According to r²SCAN-L, Al2LaSi2 (space group P-3m1) has an enthalpy of formation of -0.46 eV per atom.
According to PBEsol, TaRu5 (space group Cmmm) has an elastic-constant Debye temperature TD of 455.5 K.
At the r²SCAN level, La6Al2O (space group Fm-3m) (+1.5% uniaxial strain along [110]) shows a mean atomic volume of 29.0 A^3/atom.
At the AM05 level, GaLaMg2Pt (space group I4mm) shows a computed band gap of 0.00 eV.
At the r²SCAN+rVV10 level, monoclinic MnO6V2 shows a mean atomic volume of 10.9 A^3/atom. As measured, it has a volume of 11.39 Å³/atom (diffraction).
According to HSE06, HfZrAg2 (space group P4mm) has a N(E) within ~0.2 eV of EF of 0.461 states/eV per atom, a Fermi velocity averaged over the Fermi surface of 5.124 10⁵ m/s, a modulus of rigidity (Hill average) of 54.03 GPa, a Hill Young's modulus EH of 140.2 GPa, a second-order elastic constant C11 of 163.8 GPa and a second-order elastic constant C12 of 91.86 GPa.
According to vdW-DF-cx, As2GaIn3N2 (space group Amm2) (remark: doubtful: it includes the strain energy of another functional's geometry) has an enthalpy of formation of 0.06 eV per atom.
According to LDA, Cu4W (space group I4/mmm) (remark: doubtful) has a N(E) within ~0.2 eV of EF of 0.449 states/eV per atom.
At the r²SCAN level, AlInLi2Se4 (space group I-42m) shows a mean atomic volume of 24.4 A^3/atom.
At the r²SCAN level, AlSbTi (space group P4/nmm) shows a computed band gap of 0.00 eV.
According to HISS, SrMgGa4 (space group P-6m2) has a mean atomic volume of 21.1 A^3/atom.
At the HSE06 level, Sr2In2O2Te3 (space group C2/m) shows a computed band gap of 1.17 eV.
According to GFN1-xTB (tight binding), AgCu2I4 (space group I-4) has a mean atomic volume of 32.8 A^3/atom.
At the PBEsol level, FrO2Y (space group P63/mmc) shows a lowest zone-centre optic mode frequency (negative when imaginary) of 33.81 1/cm, an average high-frequency dielectric constant of 4.492, a n_avg (long-wavelength limit, mean over directions) of 2.119 and an optical anisotropy Δn (ne − no) of -0.062.
At the PBEsol level, Ge2Mn6Si (space group P-62m) shows an enthalpy of formation of -0.13 eV per atom.
According to PBEsol, Ba5CaSr3Mg3 (space group Cmm2) has a longitudinal sound speed in the polycrystalline material of 2.774 km s⁻¹, a polycrystalline transverse sound velocity of 1.613 km s⁻¹ and an elastic-constant Debye temperature TD of 148.9 K.
At the HSE06 level, GePd5 (space group C2/m) (lattice fixed to that of Cu5Ge) shows a N(E) within ~0.2 eV of EF of 0.430 states/eV per atom.
At the HSEsol level, Al4AsS3 (space group I4/mmm) (uniaxially strained by +2.4% along [001]) shows a computed band gap of 0.00 eV.
At the DD-RSH-CAM level, hexagonal La2O3 (space group P-3m1) shows a computed minimum direct band gap of 6.485 eV. In experiments on La2O3 (C-form, Ia-3), the optical gap is 5.6 eV (film, onset of strong absorption, UV absorption edge).
According to r²SCAN, AgRhS2 (space group P3m1) has a mean atomic volume of 18.1 A^3/atom.
According to WC, GaPTi2 (space group R-3m) has a N(E) within ~0.2 eV of EF of 0.623 states/eV per atom and a Fermi velocity averaged over the Fermi surface of 2.360 10⁵ m/s.
According to r²SCAN, NbW5Ta2 (space group I4/mmm) (on the lattice of NbW5Mo2) has an ab-plane electron-phonon resistivity at room temperature of 3.657 μΩ·cm, a phonon-limited resistivity along the c axis at room temperature of 3.625 μΩ·cm, a total EPC strength λ of 0.195 and an electronic MFP λe (T = 300 K) of 24.05 nm.
At the r²SCAN level, Pb3S2Se (space group I4/mmm) (at 2 GPa) shows a mean atomic volume of 26.7 A^3/atom.
According to LDA, HfTa3Nb2Au2 (space group I4mm) has a N(E) within ~0.4 eV of EF of 0.862 states/eV per atom.
According to HSE06, Ni5Ta (space group Cmmm) has a mean atomic volume of 11.5 A^3/atom.
At the r²SCAN level, CSn2 (space group I-4m2) shows a mean atomic volume of 21.9 A^3/atom.
At the PET-OMat-S+D3(BJ) (machine-learned potential) level, 3R-InSe (under biaxial strain of +1.2% in the (0001) plane) (remark: without LO-TO splitting) shows a maximum zone-center phonon frequency (no LO-TO splitting) of 217 1/cm. When unstrained InSe (γ (3R), R3m) is measured, the highest zone-centre phonon is 225 cm⁻¹ (single crystal, A1 nonpolar mode, Raman scattering).
At the PET-OMat-S (machine-learned potential) level, MoVIr2 (space group P4/mmm) shows a lowest zone-centre optic mode frequency (negative when imaginary) of 90.23 1/cm.
At the r²SCAN level, kesterite Cu2GeTe4Zn (uniaxially strained by -1% along [100]) (remark: doubtful: the gap is so narrow that the bands may be crossed or inverted) shows a computed band gap of 0.04 eV.
According to r²SCAN, O2Si (space group P1) has a lowest zone-centre optic mode frequency (negative when imaginary) of 49.35 1/cm, an average high-frequency dielectric constant of 1.976 and a n_avg (long-wavelength limit, mean over directions) of 1.406. In the lab, O2Si (amorphous) shows an electronic permittivity of 2.13. In the lab, O2Si (quartz, P3121) shows a refractive index of 1.54 (at 633 nm).
According to HSE06, AgAl (space group P42/mmc) has a mean atomic volume of 16.8 A^3/atom. In the lab, AgAl (R-3m) shows a volume of 17.18 Å³/atom (diffraction).
According to MACE-MPA-0 (machine-learned potential), TaNiCu4 (space group F-43m) has a mean atomic volume of 12.4 A^3/atom.